Computed values

With r2SCAN meta-GGA, we obtain for SiO2 (Pnma) a density ρ of 2.877 g/cm^3, a mean NN distance of 1.648 angstrom, a cell length a of 5.213 angstrom, a unit cell dimension b of 3.531 angstrom, a c-axis lattice parameter of 7.537 angstrom and an average distance from the Si site to its 5 nearest neighbors of 1.713 angstrom. Measurements on SiO2 (amorphous, fused quartz glass) find a density of 2.2 g/cm³ (293 K).

With r2SCAN meta-GGA, we obtain for Mo$_{4}$Rh$_{3}$Pt (Cmm2, orthorhombic) a density ρ of 12.59 g/cm^3, a mean NN distance of 2.696 angstrom, a cell length a of 5.466 angstrom, a unit cell dimension b of 8.840 angstrom, a c-axis lattice parameter of 4.845 angstrom and an average distance from the Rh site to its 12 nearest neighbors of 2.745 angstrom.

Calculations on Na2AgAuF4 (Pm) with DFT (PBEsol) yield a density ρ of 6.434 g/cm^3, a mean NN distance of 2.214 angstrom, a cell length a of 4.412 angstrom, a unit cell dimension b of 3.212 angstrom, a c-axis lattice parameter of 8.044 angstrom and a β (conventional cell) of 104.9 °.

With HSE06 hybrid DFT, we obtain for Sr₄SeTeS₂ (Cmmm, No. 65) a density ρ of 4.172 g/cm^3, a mean NN distance of 3.107 angstrom, a cell length a of 8.880 angstrom, a unit cell dimension b of 12.56 angstrom, a c-axis lattice parameter of 4.435 angstrom and a mean interatomic distance between tellurium and its 6 nearest neighbouring atoms of 3.200 angstrom.

Calculations on Sc$_{4}$Zn$_{3}$Mg (R$\bar{3}$m, rhombohedral) with r2SCAN meta-GGA yield a density ρ of 4.267 g/cm^3, a mean NN distance of 2.854 angstrom, a cell length a of 4.793 angstrom, a c-axis lattice parameter of 23.49 angstrom and an average distance from the Mg site to its 14 nearest neighbors of 3.133 angstrom.

Calculations on K$_{2}$MgBrClI$_{2}$ (Immm, orthorhombic) with HSE06 hybrid DFT yield a density ρ of 3.249 g/cm^3, a mean NN distance of 2.928 angstrom, a cell length a of 4.998 angstrom, a unit cell dimension b of 5.363 angstrom, a c-axis lattice parameter of 17.99 angstrom and a mean interatomic distance between chlorine and its 2 nearest neighbouring atoms of 2.499 angstrom.

Calculations on spinel Sc$_{2}$CdSe$_{4}$ with r2SCAN meta-GGA yield a density ρ of 4.800 g/cm^3, a mean NN distance of 2.656 angstrom, a cell length a of 11.28 angstrom and an average distance from the Cd site to its 4 nearest neighbors of 2.633 angstrom. Experimentally, it has a = 11.208 Å (experimental value from ICSD).

With HSE06 hybrid DFT, we obtain for Li$_{2}$Mg$_{2}$SbP (P4mm, tetragonal) a density ρ of 2.789 g/cm^3, a mean NN distance of 2.622 angstrom, a cell length a of 4.339 angstrom, a c-axis lattice parameter of 6.806 angstrom and an average distance from the P site to its 9 nearest neighbors of 2.866 angstrom.

With r2SCAN meta-GGA, we obtain for Pd$_{7}$Cd (Fm$\bar{3}$m, cubic) (under uniaxial strain of -2.4% in the [110] direction) a density ρ of 11.67 g/cm^3, a mean NN distance of 2.723 angstrom, a smallest first-neighbour distance of palladium of 2.723 angstrom, a maximum first-shell bond length around palladium of 2.798 angstrom and an average lateral strain of 0.875 %.

With HSE06 hybrid DFT, we obtain for In$_{5}$Sb$_{3}$Se$_{3}$ (Pmm2, orthorhombic) a density ρ of 5.154 g/cm^3, a mean NN distance of 2.661 angstrom, a cell length a of 4.450 angstrom, a unit cell dimension b of 13.30 angstrom, a c-axis lattice parameter of 6.405 angstrom and an average distance from the In site to its 4 nearest neighbors of 2.743 angstrom.

Calculations on Pb3GeSe8 (P2/m) with rVV10 yield a density ρ of 6.799 g/cm^3, a mean NN distance of 2.874 angstrom, a cell length a of 7.474 angstrom, a unit cell dimension b of 4.109 angstrom, a c-axis lattice parameter of 10.63 angstrom and a β (conventional cell) of 97.39 °.

Calculations on CaMgLi (I4mm, tetragonal) with r2SCAN meta-GGA yield a density ρ of 1.427 g/cm^3, a mean NN distance of 3.164 angstrom, a cell length a of 3.785 angstrom, a c-axis lattice parameter of 11.59 angstrom and an average distance from the Li site to its 12 nearest neighbors of 3.405 angstrom.

With DFT (PBEsol), we obtain for Ti$_{3}$Sn (P4/mmm, tetragonal) a density ρ of 6.261 g/cm^3, a mean NN distance of 2.906 angstrom, a cell length a of 4.120 angstrom, a c-axis lattice parameter of 4.099 angstrom and an average distance from the Ti site to its 12 nearest neighbors of 2.908 angstrom. Experimentally, Ti3Sn (P63/mmc) has a density of 6 g/cm³.

With r2SCAN meta-GGA, we obtain for Ag$_{2}$O (silver(I) oxide) (Cmcm, orthorhombic) a density ρ of 8.147 g/cm^3, a mean NN distance of 2.159 angstrom and a mean interatomic distance between silver and its 2 nearest neighbouring atoms of 2.183 angstrom. Experimentally, Ag2O (Pn-3m) has a density of 7.1 g/cm³ (293 to 298 K).

With r2SCAN meta-GGA, we obtain for K$_{3}$LuBrCl$_{5}$ (P1, triclinic) a density ρ of 2.806 g/cm^3, a mean NN distance of 2.758 angstrom, a cell length a of 7.411 angstrom, a unit cell dimension b of 7.587 angstrom, a c-axis lattice parameter of 7.798 angstrom and a first-shell ⟨d⟩ at the K site of 3.250 angstrom.

Calculations on HfZrO$_{4}$ (HZO) (P2$_{1}$/m, monoclinic) with r2SCAN meta-GGA yield a density ρ of 7.939 g/cm^3, a mean NN distance of 2.062 angstrom, a cell length a of 5.836 angstrom, a unit cell dimension b of 3.469 angstrom, a c-axis lattice parameter of 7.338 angstrom and a β (conventional cell) of 110.0 °.